DFT results

crystal; symmetry; measured; method; remark; average volume per atom [Å3/atom]
AuSnAs; #5; -; MACE-MPA-0 (machine-learned potential); -; 26.4
wurtz-stannite Ag2CdSnS4; -; -; HSE06; -; 24.8
CoIrRu16; C2/m; -; r²SCAN; -; 13.5
TlInAl2Po4; #97; -; HSE06; -; 33.2
Sc6ZnCd4Si; #38; -; PBEsol; -; 19.9
Cd3HgGe2Te8; C2; -; PBEsol; -; 33.7
Ti2CuAl3; #194; -; HSE06; doubtful; 15.2
TiNiGa; #189; volume 14.08 Å³/atom (diffraction); PBEsol; -; 13.5
Na2LaRuO6; #139; -; N12; -; 14.7
Au5Cu; Cmmm; -; PET-OMat-S (machine-learned potential); -; 17.0
Ag2InGa2Sn3; C222; -; r2SCAN+SOC; -; 22.2
HfRu3C; R-3m; -; SevenNet-l3i5 (machine-learned potential); -; 13.6
Be3Mn4Si3O12Se; P-43n; -; PBEsol; not the ground state; 12.5
Zr2Si2TeSe; P4mm; -; r2SCAN+rVV10; -; 20.5
V2RhGa; #139; -; r²SCAN; -; 13.4
Cs2CdGeS3O; #1; -; PBEsol; -; 27.4
BaPdNiZn; R3m; -; PBEsol; -; 21.6
MgCu2SiS2TeSe; #8; -; HSE12; -; 21.6
PtSiGe; #123; -; PBEsol; -; 17.0
antifluorite Li2S; Fm-3m; volume 15.62 Å³/atom (diffraction); AM05; -; 15.3
Li7Mg5Ni4Ag2; Cm; -; PBEsol; -; 14.8
RhCu5; #6; -; PBEsol; -; 11.8
K4IBrCl2F4; #38; -; r²SCAN; -; 23.9
Cu2SnSeTe2; #36; -; r²SCAN; -; 26.9